Computed values

## In3 Zr1 (space group I4/mmm), ε_biax = +2.4% in the (001) plane
DFT (LDA) results
volume: 22 Å³/atom

## barium disulfide (BaS2) (space group Immm), ε_biax = +3.6% in the (010) plane
MACE-MPA-0+D3(BJ) (machine-learned potential) results
volume: 32 Å³/atom
observed: unstrained BaS2 (C2/c): volume 29.04 Å³/atom (diffraction)

## NaLuRuH6 (space group F-43m)
r²SCAN+D3(BJ)-ATM results
volume: 9 Å³/atom

## Ruddlesden–Popper Sr3Ti2O7 (space group I4/mmm), ε_biax = -1.6% in the (001) plane
r²SCAN+D3(BJ)-ATM results
volume: 13 Å³/atom
observed: unstrained Sr3Ti2O7 (I4/mmm): volume 12.92 Å³/atom (diffraction)

## dihafnium sulfide (Hf2S) (space group P63/mmc), ε_biax = +2.4% in the (10-10) plane
MACE-MPA-0 (machine-learned potential) results
volume: 20 Å³/atom

## ordered BaS0.5Se0.5 (space group R-3m), -1.6% axial strain in the [0001] direction
DFT (r2SCAN) results
volume: 35 Å³/atom

## Cs1 F4 O2 Os1 Rb1 (space group Cm), ε_biax = +3% in the (001) plane
DFT-PBEsol results
volume: 18 Å³/atom

## La2PbSnO6 (space group R-3)
PET-OMAD-S (machine-learned potential) results
volume: 17 Å³/atom

## As1 Ca2 Mg1 P1 (space group Cmc21)
DFT (LDA) results
volume: 23 Å³/atom

## Zn3Se2Te (space group Imm2), -1.5% biaxial strain in the (001) plane
DFT-PBEsol results
volume: 24 Å³/atom

## Ni5 Tl1 (space group Cmmm)
HISS results
remark: doubtful: the cell isn't fully relaxed
volume: 14 Å³/atom

## ordered Ge0.8Si0.2 (space group I4/mmm)
MACE-MPA-0 (machine-learned potential) results
volume: 19 Å³/atom